First-principles data

Crystal & Space group & Case & measured & Theory & Theoretical minimum direct band gap [eV] \\
\hline
ZrBaO$_3$ & Pm-3m & using the BaNpO$_3$ cell parameters & unstrained ZrBaO3 (cubic perovskite, Pm-3m): smallest direct gap = 4.89 eV (UV-visible transmittance) & PBEsol+SOC & 3.107 \\